Simulation summary

[rVV10] Ti2WMoS2Se6 (Pmm2), -1% biaxial strain in the (010) plane: volume = 21.0 Å³/atom
[PBEsol] TaRe3 (P2/m): Poisson's ratio (Hill average) = 0.332, longitudinal speed of sound in a polycrystal = 5.024 km/s, transverse speed of sound in a polycrystal = 2.519 km/s, elastic Debye temperature = 339.1 K
[M06-2X] SnSiO₄ (C222₁, #20): computed band gap = 8.12 eV
[r²SCAN] Ti₂Sn (P6₃/mmc, #194), at 4 GPa: lattice constant a = 4.683 Å, lattice constant c = 5.561 Å, density = 6.743 g/cm³, mean distance to the nearest neighbour = 2.729 Å, shortest distance from Sn to its first shell of neighbours = 2.704 Å, longest distance from Sn to its first shell of neighbours = 3.040 Å; vs lab value: Ti2Sn (hP6, P63/mmc) at ambient pressure: a = 4.65 Å
[HSE06] monoclinic barium bismuth oxide (C2/m, #12): volume = 16.4 Å³/atom; vs lab value: volume 16.35 Å³/atom (diffraction)
[HSE06] Ba₄Cu (Pm-3m, #221): volume = 57.4 Å³/atom
[HSE06] Hf₂CO (P4/mmm, #123): computed band gap = 0.00 eV
[PBEsol] Sn₄S₇Se (R3m, #160): elastic constant C33 = 87.06 GPa, elastic constant C44 = 24.17 GPa, Poisson's ratio (Hill average) = 0.232, longitudinal speed of sound in a polycrystal = 4.063 km/s, transverse speed of sound in a polycrystal = 2.400 km/s, elastic Debye temperature = 276.2 K
[r²SCAN] In₃AlP₂Sb₂ (P3m1, #156), on the lattice of Ga3AlP2Sb2: lowest optical phonon at the zone centre (negative if imaginary) = -27.27 cm⁻¹
[PET-OMat-S (machine-learned potential)] Nb₅VAl₂ (I4/mmm, #139): shear modulus (Hill average) = 48.71 GPa, Young's modulus (Hill average) = 131.8 GPa, highest zone-centre vibration of the computed cell = 298.3 cm⁻¹, energy of mixing from V3Al and Nb3Al in the P4/mmm structure = 25.62 meV/atom, Poisson's ratio (Hill average) = 0.353, longitudinal speed of sound in a polycrystal = 5.579 km/s
[PBEsol] Cs₂SrF₄ (I4/mmm, #139): shear modulus (Hill average) = 14.19 GPa, Young's modulus (Hill average) = 37.30 GPa, elastic constant C11 = 70.68 GPa, elastic constant C12 = 11.51 GPa, elastic constant C13 = 18.67 GPa
[PBEsol] Ti2RuSi2 (Immm), +1.6% biaxial strain in the (001) plane: volume = 14.8 Å³/atom